{"formula": "Y₃Hf₄N₈", "sg": "C2/m, monoclinic", "xc": "r2SCAN", "mass density [g/cm3]": 8.88, "atomisation energy per atom [eV/atom]": 7.01, "electronic density of states at the Fermi level N(EF) [per eV per atom]": 0.165}
{"formula": "Rh₆Pt₃Sn", "sg": "R3̄m, rhombohedral", "xc": "r2SCAN", "mass density [g/cm3]": 14.84, "E_compound − E_competing phases [meV/atom]": 56, "atomisation energy per atom [eV/atom]": 5.40, "electronic density of states at the Fermi level N(EF) [per eV per atom]": 1.18}
{"formula": "AcTe₂ (112̄) surface", "sg": "P2₁/c, monoclinic", "xc": "r2SCAN+rVV10", "surface energy σ [J/m^2]": 0.59}
{"formula": "Nb3Ga", "sg": "P4/mmm", "xc": "r2SCAN", "average volume per atom [A^3/atom]": 17.2, "measured": "Nb3Ga (Pm-3n): volume = 17.21 Å³/atom (diffraction)"}
{"formula": "BiPtTe", "sg": "P3̄m1, trigonal", "xc": "r2SCAN", "mass density [g/cm3]": 11.00, "E_compound − E_competing phases [meV/atom]": 20, "atomisation energy per atom [eV/atom]": 3.76, "electronic density of states at the Fermi level N(EF) [per eV per atom]": 0.41, "measured": "BiPtTe (maslovite, Pa-3): density = 11.81 g/cm³ (calculated from X-ray cell)"}
{"formula": "Hf₆Pd₁₆Ga₇ (100) surface", "sg": "Fm3̄m, cubic", "xc": "r2SCAN", "surface energy σ [J/m^2]": 1.59}
{"formula": "NiNbF₈", "sg": "P2/c, monoclinic", "xc": "r2SCAN+rVV10", "ΔHf [eV/atom]": -2.77}
{"formula": "Ga₅SbAs₄", "sg": "I4̄, tetragonal", "xc": "G₀W₀@r2SCAN (with r2SCAN's spin-orbit coupling added)", "calculated minimum direct band gap (G0W0+SOC) [eV]": 1.07, "calculated energy of the minimum direct gap above Eg in G₀W₀ with SO coupling [eV]": 0.00}